{"compound": "Ta2Cu", "space_group": "No. 140", "method": "PET-OMat-S (machine-learned potential)", "mean atomic volume [Å3/atom]": 16}
{"compound": "PdSe", "space_group": "No. 131", "method": "DFT (PBEsol)", "mean atomic volume [Å3/atom]": 21, "observed": "PdSe (P42/mbc): volume 19.50 Å³/atom (153 K, diffraction)"}
{"compound": "MgHfZnGa", "space_group": "No. 47", "method": "DFT (PBEsol)", "mean atomic volume [Å3/atom]": 17}
{"compound": "WNbAs2P2", "space_group": "No. 8", "method": "r2SCAN meta-GGA", "mean atomic volume [Å3/atom]": 16}
{"compound": "α-Ca", "system": "+3% [111] uniaxial strain", "method": "DFT (PBEsol)", "mean atomic volume [Å3/atom]": 41, "observed": "unstrained Ca (Fm-3m): volume 43.34 Å³/atom (diffraction)"}
{"compound": "MgPtP", "space_group": "P-6m2", "method": "SCAN", "mean atomic volume [Å3/atom]": 17}
{"compound": "BaPd2Sb", "space_group": "No. 166", "method": "r2SCAN meta-GGA", "mean atomic volume [Å3/atom]": 26}
{"compound": "ordered Cs0.75Rb0.25O", "space_group": "No. 5", "method": "DFT (PBEsol)", "mean atomic volume [Å3/atom]": 24}
{"compound": "BaSrPtCl", "space_group": "P21/m", "method": "r2SCAN+SOC", "mean atomic volume [Å3/atom]": 31}
{"compound": "Ba4Mg", "space_group": "No. 87", "method": "DFT (PBEsol)", "mean atomic volume [Å3/atom]": 50}
{"compound": "Sc3AuGa2", "space_group": "No. 123", "method": "PET-OMat-S (machine-learned potential)", "mean atomic volume [Å3/atom]": 19}
{"compound": "Ti2Pt3", "space_group": "No. 12", "method": "r2SCAN meta-GGA", "mean atomic volume [Å3/atom]": 15}
{"compound": "HgCu4", "space_group": "I4/m", "system": "+2% uniaxial strain along [110]", "method": "PET-OMat-S (machine-learned potential)", "mean atomic volume [Å3/atom]": 14}
{"compound": "Ga3PSb2", "space_group": "No. 25", "method": "PET-OMat-S (machine-learned potential)", "mean atomic volume [Å3/atom]": 27}
{"compound": "NaLuPo2", "space_group": "R-3m", "method": "r2SCAN meta-GGA", "mean atomic volume [Å3/atom]": 33}
{"compound": "ordered Sn2.5Ge0.5C2", "space_group": "No. 82", "method": "HSE06 hybrid DFT", "mean atomic volume [Å3/atom]": 18}